| Crystal | Space group | System | Functional | Remark | Result | lab value |
|---|---|---|---|---|---|---|
| InGa$_2$P$_2$As | P3m1 | - | r2SCAN meta-GGA | - | V/N 23 A^3/atom | - |
| silver | - | (001) biaxial strain, ε = +1.5% | r2SCAN meta-GGA | doubtful: the k-mesh, or the interpolation on it, may be too coarse | ρ(300 K) 2 μΩ-cm | unstrained Ag (Fm-3m): resistivity = 1.6 μΩ cm (300 K) |
| zincblende SiGe | F$\bar{4}$3m | (001) biaxial strain, ε = -1.5% | GFN1-xTB (tight binding) | - | calculated band-gap energy 0.2 eV | Si0.5Ge0.5 (alloy, amorphous): optical gap = 1.45 eV (film, hydrogenated a-Si,Ge:H, about 50 at.% Ge, glow discharge, Tauc plot) |
| calcite-type scandium borate | R$\bar{3}$c | - | HSE06 hybrid DFT | - | calculated band-gap energy 6.4 eV | - |
| lithium calcium silicate | I$\bar{4}$2m | - | PET-OMAD-S (machine-learned potential) | - | V/N 10 A^3/atom | volume = 10.33 Å³/atom (diffraction) |
| gallium arsenide | - | (001) biaxial strain, ε = +1.5% | LAK | - | calculated band-gap energy 0.8 eV | unstrained GaAs (cubic, F-43m): band gap = 1.35 eV |
| orthorhombic BaCl2 | Pnma | - | DFT-LDA | - | V/N 27 A^3/atom | volume = 29.24 Å³/atom (diffraction) |
| rock-salt CaSe | Fm-3m | - | DFT-LDA | - | polycrystalline shear modulus in the Voigt-Reuss-Hill approximation 37.59 GPa; isotropic Young's modulus in the Voigt–Reuss–Hill (VRH) scheme 92.53 GPa; C11 132.8 GPa; C12 19.51 GPa; C44 28.41 GPa; ν$_H$ 0.231 | - |
| half-Heusler ScNiSb | - | ε$_{biax}$ = +1% in the (111) plane, all other strains zero | DFT (PBEsol) | - | strain energy E$_s$ 2.912 meV per atom; average in-plane stress (σ$_{xx}$ + σ$_{yy}$)/2 (tensile > 0) 2.625 GPa | - |
| ZrHfC$_2$ | P$\bar{6}$m2 | - | PET-OMat-S (machine-learned potential) | - | heat of formation -0.8 eV/atom | - |
| cubic magnesium germanide | - | in the Mg$_2$Si lattice | DFT (PBE) | without LO-TO splitting | highest Γ-point phonon frequency 257 cm⁻¹ | - |
| MgAu | P4/nmm | in the TiAu lattice | DFT (PBEsol) | - | basal-plane resistivity scaling figure of merit (ρ$_{0λ}$) 8.473 10⁻¹⁶ Ω m²; ρ × λ parallel to the c axis 10.38 10⁻¹⁶ Ω m² | - |